{"formula": "Nd3Ni13B2", "sg": "P6/mmm", "xc": "RPBE", "vL [km/s]": 5.19, "transverse sound velocity vt [km/s]": 2.81, "ΘD [K]": 389, "experiment": "Debye temperature = 285.9 K (calorimetric)"}
{"formula": "α-Fe", "xc": "DFT (LDA)", "vL [km/s]": 6.79, "transverse sound velocity vt [km/s]": 3.65, "ΘD [K]": 552, "experiment": "longitudinal speed of sound = 5960 m/s (298 K, Armco iron), transverse speed of sound = 3220 m/s, Debye temperature = 472 K (single crystal, from elastic constants, from low-temperature single-crystal elastic constants)"}
{"formula": "Ir3Ge7-type Mo3Sb7", "xc": "vdW-DF2", "vL [km/s]": 4.13, "transverse sound velocity vt [km/s]": 2.25, "ΘD [K]": 255, "experiment": "Debye temperature = 283 K (polycrystal, calorimetric, relaxation calorimetry)"}
{"formula": "Cs", "sg": "Fm-3m", "xc": "rev-vdW-DF2", "vL [km/s]": 1.25, "transverse sound velocity vt [km/s]": 0.604, "ΘD [K]": 40.5, "experiment": "Cs (Im-3m): Debye temperature = 40 K (0 K); Cs (bcc, Im-3m): longitudinal speed of sound = 1080 m/s (298 K), transverse speed of sound = 590 m/s"}
{"formula": "InSb-I", "xc": "optB86b-vdW", "vL [km/s]": 3.44, "transverse sound velocity vt [km/s]": 1.87, "ΘD [K]": 187, "experiment": "longitudinal speed of sound = 3.4 km/s, transverse speed of sound = 1.91 km/s (293 K), Debye temperature = 202.5 K (zincblende, from elastic constants, referred to 0 K)"}
{"formula": "wolframite-type ZnWO4", "xc": "optB86b-vdW", "vL [km/s]": 5.34, "transverse sound velocity vt [km/s]": 2.62, "ΘD [K]": 389}
{"formula": "B2 TlBr", "xc": "vdW-DF2", "vL [km/s]": 2.15, "transverse sound velocity vt [km/s]": 1.06, "ΘD [K]": 107, "experiment": "longitudinal speed of sound = 2.133 km/s (CsCl type, single crystal, 293 K, Hill average of single-crystal constants, ultrasonic pulse), transverse speed of sound = 1.096 km/s (CsCl type, single crystal, 298 K, Hill average of single-crystal constants, ultrasonic pulse), Debye temperature = 116 K (cubic, single crystal)"}
{"formula": "Ti2AlN", "sg": "P6_3/mmc, no. 194", "xc": "BEEF-vdW", "vL [km/s]": 8.57, "transverse sound velocity vt [km/s]": 5.27, "ΘD [K]": 731, "experiment": "longitudinal speed of sound = 8.553 km/s (polycrystal, resonant ultrasound spectroscopy), transverse speed of sound = 5.1 km/s (polycrystal, ultrasonic pulse echo), Debye temperature = 761 K (211 MAX phase, calorimetric)"}
{"formula": "LiH", "sg": "Fm-3m, no. 225", "xc": "revPBE", "vL [km/s]": 10.5, "transverse sound velocity vt [km/s]": 7.07, "ΘD [K]": 1126, "experiment": "longitudinal speed of sound = 10.05 km/s (polycrystal, 298 K, 7Li isotope, ultrasound), transverse speed of sound = 6.83 km/s (polycrystal, 298 K, 7Li isotope, Voigt average of single-crystal constants, ultrasound), Debye temperature = 953 K (0 to 300 K, calorimetric, 7LiH, average over temperature range)"}
{"formula": "PbF2", "sg": "Fm-3m", "xc": "revPBE", "vL [km/s]": 3.46, "transverse sound velocity vt [km/s]": 1.70, "ΘD [K]": 214, "experiment": "longitudinal speed of sound = 3.43 km/s (fluorite, polycrystal), transverse speed of sound = 1.717 km/s (fluorite, 300 K, Hill average of single-crystal elastic constants, ultrasonic pulse), Debye temperature = 225 K (cubic, single crystal)"}
{"formula": "alpha-Ca", "xc": "RPBE", "vL [km/s]": 4.25, "transverse sound velocity vt [km/s]": 2.35, "ΘD [K]": 213, "experiment": "longitudinal speed of sound = 4.39 km/s, transverse speed of sound = 2210 m/s (fcc (A1), 348 K), Debye temperature = 230 K (compiled low-temperature limit)"}
{"formula": "Mo2BC", "sg": "Cmcm, no. 63", "xc": "BLYP", "vL [km/s]": 7.73, "transverse sound velocity vt [km/s]": 4.37, "ΘD [K]": 653, "experiment": "Debye temperature = 529 K (orthorhombic, calorimetric, counted per Mo atom only)"}
{"formula": "B1 PbS", "xc": "vdW-DF3-opt2", "vL [km/s]": 3.65, "transverse sound velocity vt [km/s]": 2.06, "ΘD [K]": 220, "experiment": "longitudinal speed of sound = 3.75 km/s (298 K), transverse speed of sound = 1910 m/s (NaCl type), Debye temperature = 227 K (200 K, calorimetric)"}
{"formula": "Co3Sn2S2", "sg": "R-3m, no. 166", "xc": "BLYP", "vL [km/s]": 4.40, "transverse sound velocity vt [km/s]": 2.43, "ΘD [K]": 311}
{"formula": "rhombohedral Bi2Se3", "sg": "R-3m, no. 166", "xc": "DFT (PBEsol)", "vL [km/s]": 2.75, "transverse sound velocity vt [km/s]": 1.63, "ΘD [K]": 170, "experiment": "Debye temperature = 180 K"}
{"formula": "hcp Hf", "xc": "AM05", "vL [km/s]": 3.73, "transverse sound velocity vt [km/s]": 2.05, "ΘD [K]": 244, "experiment": "longitudinal speed of sound = 3840 m/s (polycrystal), transverse speed of sound = 2000 m/s, or 2 km/s (hcp), Debye temperature = 252 K (low-temperature value)"}
{"formula": "A15 Nb3Ge", "xc": "OFR2", "vL [km/s]": 5.57, "transverse sound velocity vt [km/s]": 2.66, "ΘD [K]": 347, "experiment": "longitudinal speed of sound = 5.78 km/s (300 K), transverse speed of sound = 2.9 km/s (300 K), Debye temperature = 302 K (calorimetric, low-temperature specific heat)"}
{"formula": "CaMgSi", "sg": "Pnma", "xc": "revPBE", "vL [km/s]": 6.76, "transverse sound velocity vt [km/s]": 4.21, "ΘD [K]": 481}
{"formula": "gamma-CuI", "sg": "F-43m, no. 216", "xc": "BLYP", "vL [km/s]": 3.08, "transverse sound velocity vt [km/s]": 1.65, "ΘD [K]": 173, "experiment": "longitudinal speed of sound = 2.797 km/s (zincblende, single crystal, 300 K, Hill average of single-crystal constants, ultrasonic pulse), Debye temperature = 181 K (zincblende)"}
{"formula": "antifluorite Mg2Pb", "xc": "DFT (PBE)", "vL [km/s]": 3.56, "transverse sound velocity vt [km/s]": 2.10, "ΘD [K]": 228, "experiment": "Debye temperature = 274 K"}
{"formula": "YNiC2", "sg": "Amm2, no. 38", "xc": "RPBE", "vL [km/s]": 6.82, "transverse sound velocity vt [km/s]": 3.98, "ΘD [K]": 561, "experiment": "YNiC2 (Cm): Debye temperature = 620 K (polycrystal, calorimetric, relaxation calorimetry)"}
{"formula": "fcc Pt", "xc": "BLYP", "vL [km/s]": 3.51, "transverse sound velocity vt [km/s]": 1.25, "ΘD [K]": 165, "experiment": "longitudinal speed of sound = 3.96 km/s (polycrystal, 293 K), transverse speed of sound = 1690 m/s (fcc), Debye temperature = 230 K (approximate value)"}
{"formula": "alpha-Bi", "xc": "optB88-vdW", "vL [km/s]": 2.36, "transverse sound velocity vt [km/s]": 1.25, "ΘD [K]": 120, "experiment": "longitudinal speed of sound = 2.18 km/s (bulk (plate) velocity), transverse speed of sound = 1140 m/s, or 1.14 km/s (α-As type), Debye temperature = 120 K (approximate value)"}
{"formula": "Y2Fe14B", "sg": "P4_2/mnm, no. 136", "xc": "RPBE", "vL [km/s]": 5.73, "transverse sound velocity vt [km/s]": 3.19, "ΘD [K]": 441, "experiment": "Debye temperature = 429 K (298 K)"}